Simulation summary

1. LiCoPtO4 (Imma, orthorhombic): PBE+U volume 10.6 Å³/atom
2. O3-NaVS2: GGA-PBEsol (remark: not the ground state) volume 17.5 Å³/atom; vs experiment: NaVS2 (R3m): volume 16.98 Å³/atom (diffraction)
3. Rb2Ca2AsSb (P4mm, tetragonal), +1.5% isotropic strain within the (001) plane: LDA volume 36.0 Å³/atom
4. K2Zn6O7 (P42/mnm), -0.8% biaxial strain in the (001) plane: r²SCAN volume 12.9 Å³/atom; vs experiment: unstrained K2Zn6O7 (P42nm): volume 13.20 Å³/atom (diffraction)
5. tetragonal lanthanum dicarbide (I4/mmm, tetragonal), +0.8% uniaxial deformation along [001]: WC volume 16.5 Å³/atom; vs experiment: unstrained LaC2 (I4/mmm): volume 16.95 Å³/atom (diffraction)
6. ZrCr3N4 (Cmmm, orthorhombic), at p = 6 GPa: CHGNet 0.3.0 (machine-learned potential) volume 9.2 Å³/atom
7. Ni3Pt (Fm-3m): EAM (force field) volume 11.4 Å³/atom
8. Zr2N2O (I4/mmm, tetragonal), at p = 4.5 GPa: PET-OMAD-S (machine-learned potential) volume 17.0 Å³/atom
9. TiSSe (P-6m2, hexagonal): optB88-vdW volume 21.0 Å³/atom
10. B3 zinc oxide: PBEsol+D3(BJ) volume 11.7 Å³/atom; vs experiment: ZnO (P63mc): volume 11.80 Å³/atom (diffraction)
11. ordered Ge0.1Si0.9 (Cm, monoclinic), at p = 6 GPa: GGA-PBEsol volume 19.2 Å³/atom
12. Ti4Nb2C3N3 (Pm, monoclinic), -0.8% isotropic strain within the (001) plane: r²SCAN volume 10.2 Å³/atom
13. Nb4AlC3 MAX phase: GGA-PBEsol volume 12.7 Å³/atom
14. LiAu2N (P4/mmm, tetragonal): GGA-PBEsol volume 17.2 Å³/atom
15. Co2Au3In3 (P3m1, trigonal): LDA volume 18.9 Å³/atom
16. PbSc2ZrO6 (R32): GGA-PBE volume 13.2 Å³/atom